Computed values

crystal; space group; case; functional; remark; result; observed
Sn₂S₃Se; P3m1; -; PBE+D3(BJ); -; lowest optical phonon at the zone centre (negative if imaginary) 28.73 cm⁻¹; -
AlNiF₅; C2/m; +0.8% biaxial strain in the (001) plane; PBEsol+U; -; magnetic moment 0.00 μB per atom; -
Si2GeO6; C2; -; DFT (PBEsol); -; theoretical band gap 4.68 eV; -
A-type yttria; -; +1% biaxial strain in the (0001) plane; DFT (PBEsol); -; hole mass (harmonic mean over directions) 0.883 m_e; -
ThGa2; P6/mmm; +1.5% biaxial strain in the (0001) plane, other dimensions held; DFT (PBEsol); -; "mean distance to the nearest neighbour 2.729 Å; shortest distance from Ga to its first shell of neighbours 2.473 Å; longest distance from Ga to its first shell of neighbours 2.473 Å"; -
InAg₂Au; P3m1; -2.4% biaxial strain in the (11-20) plane; DFT (PBE); -; "lattice constant a 3.065 Å; lattice constant c 9.203 Å; density 11.34 g/cm³; mean distance to the nearest neighbour 2.885 Å; shortest distance from In to its first shell of neighbours 2.922 Å; longest distance from In to its first shell of neighbours 3.219 Å"; -
indium(III) sulfide; R-3m; -; PBE+D3(BJ); without LO-TO splitting; highest zone-center phonon 288 cm⁻¹; In2S3 (tetragonal defect spinel, I41/amd): highest zone-centre phonon 367 cm⁻¹ (Raman scattering)
FeAlBi₂O₆; Cm; on the lattice of Bi2RuFeO6; DFT (PBE); -; "mean distance to the nearest neighbour 1.957 Å; mean distance from the Al site to its 6 nearest neighbours 2.002 Å"; -
Al4PAs2Sb; Pm; +0.8% uniaxial strain along [001]; DFT-LDA; doubtful; hole mass (harmonic mean over directions) 0.364 m_e; -
Be₂KBO₃F₂; R32; at 10 GPa; DFT (PBEsol); -; change in volume -24.85 %; -
molybdenum diboride; P6₃/mmc; +1.5% uniaxial strain along [1-100]; DFT (PBEsol); -; "density of states within about 0.4 eV of the Fermi level 0.279 states/eV per atom; energy relative to the unstrained cell 3.203 meV/atom; uniaxial stress, positive in tension 7.865 GPa"; -
CdGePb₂O₄; I4mm; -; rVV10; doubtful; electron effective mass 3.18 electron masses; -
PtHfS₂Se₂; Pm; +6.75% shear strain between [010] and [100]; PBE+D3(BJ); -; lowest optical phonon at the zone centre (negative if imaginary) 73.54 cm⁻¹; -
Mg₆Cd₂S₅Se₃; P3m1; -1.5% biaxial strain in the (0001) plane; PBE0@PBE; -; theoretical smallest direct gap 2.957 eV; -
AlTa₃C₂; P6₃/mmc; +3% uniaxial strain along [0001]; DFT-LDA; -; "lattice constant a 3.045 Å; lattice constant c 19.58 Å; density 12.55 g/cm³; mean distance to the nearest neighbour 2.296 Å; shortest distance from Ta to its first shell of neighbours 2.171 Å; longest distance from Ta to its first shell of neighbours 2.203 Å"; unstrained AlTa3C2 (P63/mmc): a = 3.09, c = 19.135 Å (293 K, diffraction), density 12.2 g/cm³ (theoretical density from lattice parameters)
Ba2BiTaO6; Pmm2; -; rVV10; -; "density 6.988 g/cm³; mean distance to the nearest neighbour 2.152 Å; lattice constant a 4.093 Å; lattice constant b 8.006 Å; lattice constant c 5.516 Å; mean distance from the Ba site to its 6 nearest neighbours 2.827 Å"; -
Pd₂Ni₂GeSi₃; Pm; -; DFT (PBEsol); -; mean distance from the Ni site to its 10 nearest neighbours 2.539 Å; -
AlTiO₃; R3c; -; DFT (PBEsol); -; formation energy -2.95 eV per atom; -
Ag3Cu3Sn2; Pm; +3% uniaxial strain along [100], other dimensions held; DFT (PBE); -; "energy relative to the unstrained cell 4.483 meV/atom; uniaxial stress, positive in tension 2.747 GPa"; -
Sn₂NiCu₃Ag₂; Pm; -2.4% biaxial strain in the (001) plane; DFT (PBE); -; "longest distance from Cu to its first shell of neighbours 3.205 Å; strain normal to the (001) plane 4.010 %"; -
V₂NbTaO₁₀; Pm; +2.25% shear strain between [010] and [100]; PW91; -; theoretical band gap 1.61 eV; -
silicon; -; two-dimensional (2D) nanosheet; DFT (PBE); -; mean in-plane Young's modulus of the sheet 70.05 N/m; -
2H-tungsten diselenide; -; +2% biaxial strain in the (0001) plane; DFT-LDA; -; volume 20.1 Å³ per atom; unstrained WSe2 (P63/mmc): volume 20.26 Å³/atom (diffraction)
Ag₂IBr; P4/mmm; -; DFT (PBE); -; volume 27.1 Å³ per atom; -